DFT results

Crystal, Space group, Theory, Theoretical smallest direct gap [eV], measured
Pb2SeTe, Pmn21, GW (G0W0 from r²SCAN), 0.989, "PbSe0.5Te0.5 (alloy, Fm-3m): band gap 0.3 eV (300 K, optical gap)"